Computed values

Crystal; Symmetry; Case; Functional; Remark; Result; experimental value
tetragonal HfZrAg; P4/mmm; -; r²SCAN; -; "S-wave velocity of the polycrystalline material 2.218 km s⁻¹; θD from the mean sound velocity 268.5 K"; -
IrNiCuAl2; P3m1; at 3 GPa; GGA-PBEsol; -; average volume per atom 14 Å^3/atom; -
monoclinic PbCdSn4S6; P2/m; under 4 GPa; r²SCAN; -; average volume per atom 23 Å^3/atom; -
SrPdCoAl5; Imm2; -; GGA-PBEsol; -; formation energy -0.5 eV/atom; -
cubic MgZrPdHg; F-43m; -; vdW-DF-cx; -; "density of states N(E) averaged over approximately EF ± 0.2 eV 0.512 states/eV per atom; mean carrier speed at the Fermi energy 5.060 10⁵ m/s"; -
trigonal Hf2SnSe6; P-31m; -; BEEF-vdW; -; "c44 2.77 GPa; Hill-averaged Poisson ratio 0.264"; -
hexagonal EuHg2; P6/mmm; -; N12; -; "density of states N(E) averaged over approximately EF ± 0.4 eV 1.495 states/eV per atom; spin polarisation near the Fermi level 63.66 %; maximum site-projected spin moment 6.660 μ_B"; -
Fe2Pd5Ni2Si; P4/mmm; -; GGA-PBEsol; doubtful; "density of states N(E) averaged over approximately EF ± 0.2 eV 1.085 states/eV per atom; spin polarisation near the Fermi level -68.66 %; maximum site-projected spin moment 2.983 μ_B"; -
rhombohedral InGa3Al3Sb7; R3m; -; PET-OMAD-S (machine-learned potential); -; bulk modulus 47 GPa; -
tenorite (CuO); -; -; r²SCAN; -; "D_calc 6.126 g/cm³; mean nearest-neighbour distance 1.936 Å; cell parameter a 4.101 Å; cell parameter along the b axis 4.096 Å; lattice parameter c 5.134 Å; lattice parameter β (conventional cell) 90.01 deg"; density = 6.5 g/cm³ (298 K), a = 4.695, b = 3.418, c = 5.133 Å (monoclinic (tenorite), 300 K, powder X-ray diffraction, on the paper's own axes)
cubic V2MoFe; Fm-3m; -; BLYP; -; "Hill-averaged Poisson ratio 0.310; longitudinal sound velocity vl (polycrystalline) 6.489 km s⁻¹; S-wave velocity of the polycrystalline material 3.405 km s⁻¹; θD from the mean sound velocity 475.2 K"; -
tetragonal Nb2TaAl; P4/mmm; -; GGA-PBEsol; -; calculated E_gap 0.0 eV; -
tetragonal CrPt6Tl; P4/mmm; -; revTPSS; -; formation energy -0.1 eV/atom; -
tetragonal NdBiTe; P4/nmm; -; PET-OMat-S (machine-learned potential); -; formation energy -1.1 eV/atom; -
Ti7Mo6; R-3m; +0.75% biaxial strain in the (0001) plane; EAM (force field); -; "energy difference ΔE with respect to the unstrained lattice 1.307 meV/atom; mean in-plane stress σ∥ (positive = tensile) 1.544 GPa"; -
orthorhombic YWO4; Cmmm; -; LDA; -; formation energy -3.0 eV/atom; -
trigonal Ta2MoSe2Te4; P3m1; -; rev-vdW-DF2; -; formation energy -0.4 eV/atom; -
orthorhombic Ba2ScTaO6; Pmm2; -; MACE-MPA-0+D3(BJ) (machine-learned potential); -; lowest optical phonon frequency at Γ (imaginary shown as negative) -61.89 cm^-1; -
orthorhombic ordered Hf0.5Zr0.25Ti0.25N; Pmmm; -; HSE12s; -; "density of states N(E) averaged over approximately EF ± 0.2 eV 0.289 states/eV per atom; G_Hill 181.0 GPa; isotropic Young's modulus in the Voigt–Reuss–Hill (VRH) scheme 450.0 GPa; Hill-averaged Poisson ratio 0.243; longitudinal sound velocity vl (polycrystalline) 7.176 km s⁻¹; S-wave velocity of the polycrystalline material 4.182 km s⁻¹"; -
monoclinic ScAg2AsS4; P2/m; -; PET-MAD-S 1.6+D3(BJ) (machine-learned potential); -; average volume per atom 19 Å^3/atom; -
Heusler TiCo2Al; -; [001] axis strained by +3%, remaining dimensions unchanged; GGA-PBEsol; -; "density of states N(E) averaged over approximately EF ± 0.2 eV 0.552 states/eV per atom; mean carrier speed at the Fermi energy 2.702 10⁵ m/s; spin polarisation near the Fermi level 50.34 %; maximum site-projected spin moment 0.583 μ_B; energy difference ΔE with respect to the unstrained lattice 9.118 meV/atom; uniaxial stress σ (positive in tension) 8.140 GPa"; unstrained TiCo2Al (Fm-3m): ordered moment = 0.35 μB (for Co)
monoclinic C2H4N4; P2_1/c; -; HSEsol; -; calculated direct band gap 6.101 eV; -
rhombohedral La5Y3Sb8; R-3m; -; BLYP; doubtful: it includes the strain energy of another functional's geometry; formation energy -1.3 eV/atom; -
Pt2NiAg3; C2/m; -; HSE; -; density of states N(E) averaged over approximately EF ± 0.2 eV 0.394 states/eV per atom; -
Zr4N4BrClI2; Ama2; -; r2SCAN+D3(BJ); -; formation energy -1.9 eV/atom; -
triclinic Li2HgSiSSe3; P1; P1 chemical order, 50% hetero-pairs; r²SCAN; -; average volume per atom 23 Å^3/atom; -
monoclinic C28H16N2; C2/c; under 6 GPa; PET-MAD-S 1.6+D3(BJ) (machine-learned potential); -; average volume per atom 8 Å^3/atom; C28H16N2 (C2/c) at ambient pressure: volume = 10.38 Å³/atom (190 K, diffraction)
Ga8Te5Se3; Pm; Pm order with 47% unlike pairs; B3PW91; doubtful: the result may owe much to the strain of another method's geometry; calculated direct band gap 1.513 eV; -
cubic USn; Pm-3m; -; HSE03; -; average volume per atom 27 Å^3/atom; -
tetragonal Rb4NaAgLi2Te4; I-42m; -; PET-OMat-S (machine-learned potential); -; "G_Hill 9.39 GPa; isotropic Young's modulus in the Voigt–Reuss–Hill (VRH) scheme 24.00 GPa; c11 33.48 GPa; c12 8.51 GPa; c13 12.83 GPa; c33 26.77 GPa"; -
orthorhombic Cd2FeHgTe4; Pmm2; uniaxial strain ∥ [010]: +2.25%; r²SCAN; -; "maximum site-projected spin moment 3.436 μ_B; energy difference ΔE with respect to the unstrained lattice 2.208 meV/atom; uniaxial stress σ (positive in tension) 0.938 GPa"; -
tetragonal Mg2Pt2ZnIn; P-4m2; -; rMGGAC; -; calculated E_gap 0.0 eV; -